Calculated properties

With r2SCAN+U with independent particles and r2SCAN+U's gap, we obtain for Fe7Ti3O15 (Cc) a polarization anisotropy of the absorption onset of 0.29 eV, a high-frequency dielectric constant ε∞ in the independent-particle approximation of 6.44, an abs. coeff. (589 nm) of 2.97 per μm and a theoretical maximum solar cell efficiency for a film 50 nm thick of 7.5 %.

With HSE06+D3, we obtain for Ga2Te5 (gallium telluride) (C2/m, No. 12) a calculated minimum direct energy gap of 1.05 eV, a calculated Eg (with SOC) of 0.83 eV, a theoretical density of 6.24 g/cc and a formation energy with respect to competing phases of 13 meV atom⁻¹. As measured, Ga2Te5 (I4/m) has a smallest direct gap of 1.36 eV (film, optical absorption corrected for scattering). As measured, Ga2Te5 (tetragonal, I4/m) has a density of 5.85 g/cm³ (single crystal, directly measured density).

With linear response in r2SCAN, we obtain for NiCu2Zn (P4/mmm) a dimensionless e-ph coupling constant of 0.12.

Calculations on MgGeO3 ilmenite with HSE06 yield a lattice thermal conductivity along the most conductive direction at room temperature from the Boltzmann transport equation with HSE06 of 17.57 W m⁻¹ K⁻¹.